{"compound": "rhombohedral GaPdPt2Sc4", "space_group": "R-3m", "method": "r2SCAN", "calculated electronic band gap [eV]": 0.00}
{"compound": "VB2", "space_group": "R-3m", "method": "rMS-RPBEl", "volume per atom [Å³ per atom]": 8.4, "measured": "VB2 (P6/mmm): volume = 7.82 Å³/atom (diffraction)"}
{"compound": "orthorhombic Cd2O5Sr3", "space_group": "Immm", "method": "PBEsol+D3(BJ)", "electronic density of states near the Fermi level (within about 0.2 eV) [states/eV per atom]": 0.099}
{"compound": "orthorhombic Cd2PtSn", "space_group": "Cmc2_1", "system": "-0.5% [001] uniaxial strain", "method": "optB88-vdW", "calculated electronic band gap [eV]": 0.00}
{"compound": "cubic Co2FePb", "space_group": "Fm-3m", "system": "in the FeCo2Ga lattice", "method": "HISS", "net magnetization [μB/atom]": 1.50}
{"compound": "orthorhombic B4Rh2Ta", "space_group": "Immm", "system": "in the TaCo2B4 lattice", "method": "PBEsol", "incompressibility [GPa]": 524}
{"compound": "monoclinic C7H4NiO2S7", "space_group": "C2/c", "system": "under 4 GPa", "method": "vdW-DF-cx", "electron effective mass m* [m0]": 1.82}
{"compound": "Pb2LiCuS2F2", "space_group": "P-4m2", "system": "-1.2% biaxial strain in the (001) plane", "method": "r2SCAN", "harmonic average of the effective mass of holes over crystal directions [m0]": 1.231, "energy relative to the unstrained structure [meV/atom]": 1.879, "average in-plane normal stress (+ tensile, − compressive) [GPa]": -1.295}
{"compound": "Co2Pt2Ni", "space_group": "Imm2", "method": "EAM (force field)", "frequency of the lowest Γ-point optical mode (negative values denote imaginary frequencies) [cm-1]": 75.44}
{"compound": "C20H16Br2", "space_group": "P-1", "system": "+1.5% biaxial strain in the (001) plane", "method": "LDA", "calculated minimum vertical band gap [eV]": 3.354}
{"compound": "TiNbGe2Si2", "space_group": "C2", "system": "-1.6% uniaxial strain along [010]", "method": "r2SCAN", "lattice parameter along the a axis [Å]": 4.906, "lattice parameter b [Å]": 8.378, "unit-cell parameter c [Å]": 5.004, "volumetric mass density [g cm⁻³]": 6.335, "average nearest-neighbor distance [Å]": 2.584, "shortest Ti–X distance (X in the first shell) [Å]": 2.608}
{"compound": "rhombohedral Cu2STe", "space_group": "R3m", "system": "under 4.5 GPa", "method": "r2SCAN", "volume per atom [Å³ per atom]": 19.5}
{"compound": "rhombohedral F6ReSr", "space_group": "R-3", "method": "SevenNet-l3i5 (machine-learned potential)", "c44 [GPa]": 9.24, "ν_H": 0.252, "isotropic aggregate V_P [km s⁻¹]": 2.540, "transverse sound velocity v_t of the polycrystalline aggregate [km s⁻¹]": 1.463, "Debye temperature from elastic constants [K]": 176.9}
{"compound": "rhombohedral IrPd3Y2", "space_group": "R-3m", "system": "under 4 GPa", "method": "HISS", "electronic density of states near the Fermi level (within about 0.2 eV) [states/eV per atom]": 0.516}
{"compound": "tetragonal MgO3Sn2", "space_group": "P4mm", "method": "rev-vdW-DF2", "electron effective mass m* [m0]": 0.86}
{"compound": "hexagonal NiSiV", "space_group": "P-62m", "method": "HSE06", "remark": "not the ground state", "ν_H": 0.238, "isotropic aggregate V_P [km s⁻¹]": 7.489, "transverse sound velocity v_t of the polycrystalline aggregate [km s⁻¹]": 4.391, "Debye temperature from elastic constants [K]": 630.0}
{"compound": "tetragonal CoOY3", "space_group": "P4/mbm", "method": "PBEsol+DMFT", "highest long-lived on-site d-electron moment in the paramagnetic (PM) phase [μ_B]": 0.303, "maximum short-time (τ = 0) d-shell moment [μ_B]": 1.507, "quasiparticle mass renormalization": 1.230}
{"compound": "orthorhombic Al4GeS10Zr", "space_group": "Amm2", "system": "+1% (100) biaxial strain, out-of-plane dimension fixed", "method": "MN12-SX", "calculated minimum vertical band gap [eV]": 1.395}
{"compound": "tetragonal Pt8V", "space_group": "I4/mmm", "method": "PET-OMat-S (machine-learned potential)", "volume per atom [Å³ per atom]": 15.3}
{"compound": "rhombohedral AlBGa3P5", "space_group": "R3m", "method": "PET-OMat-S (machine-learned potential)", "frequency of the lowest Γ-point optical mode (negative values denote imaginary frequencies) [cm-1]": 60.27}
{"compound": "tetragonal CaCoGa2Ni", "space_group": "P4_2/mmc", "system": "in the CaCoNiSi2 lattice", "method": "r2SCAN", "average nearest-neighbor distance [Å]": 2.440, "average Ga-site bond length (5 nearest neighbors) [Å]": 2.333}
{"compound": "tetragonal NbO4Si", "space_group": "I-4m2", "method": "EV93", "electronic density of states near the Fermi level (within about 0.2 eV) [states/eV per atom]": 0.583}
{"compound": "orthorhombic F3P", "space_group": "Ama2", "system": "under 8 GPa", "method": "rev-vdW-DF2", "remark": "doubtful", "harmonic average of the effective mass of holes over crystal directions [m0]": 5.629}
{"compound": "tetragonal AlNi2Pd", "space_group": "P4/mmm", "method": "PBEsol", "volume per atom [Å³ per atom]": 12.1}
{"compound": "trigonal GeSi3Sn4", "space_group": "P3m1", "system": "(0001) in-plane biaxial strain of +0.75%", "method": "BEEF-vdW", "remark": "doubtful: the gap is so narrow that the bands may be crossed or inverted", "calculated electronic band gap [eV]": 0.07}
{"compound": "Mg2ZrCu", "space_group": "P4/mmm", "method": "EAM (force field)", "remark": "without LO-TO splitting", "maximum zone-center phonon frequency (no LO-TO splitting) [cm-1]": 310}
{"compound": "rhombohedral Hf2Mo3", "space_group": "R-3m", "method": "r2SCAN", "volume per atom [Å³ per atom]": 17.6}
{"compound": "naphthalene (C10H8)", "method": "r2SCAN+D3(BJ)-ATM", "calculated minimum vertical band gap [eV]": 3.356, "measured": "optical gap = 3.9 eV (lowest singlet exciton)"}
{"compound": "cubic Br6SnTi", "space_group": "Fm-3m", "method": "optB86b-vdW", "harmonic average of the effective mass of holes over crystal directions [m0]": 0.313}
{"compound": "trigonal C2NZr6", "space_group": "P-31m", "method": "r2SCAN", "remark": "doubtful: the cell is unstable against strain in DFT", "c11 [GPa]": 281.4, "c12 [GPa]": 42.28, "c13 [GPa]": 62.34, "c33 [GPa]": 253.5, "c44 [GPa]": -4.74}
{"compound": "tetragonal AsCdNaO4", "space_group": "I-4", "system": "in the NaZnAsO4 lattice", "method": "HSEsol", "electron effective mass m* [m0]": 0.41}
{"compound": "monoclinic C2CuSc2", "space_group": "C2/m", "method": "PBEsol", "refractive index n (λ = 193 nm)": 1.577, "extinction coefficient at 193 nm": 1.615}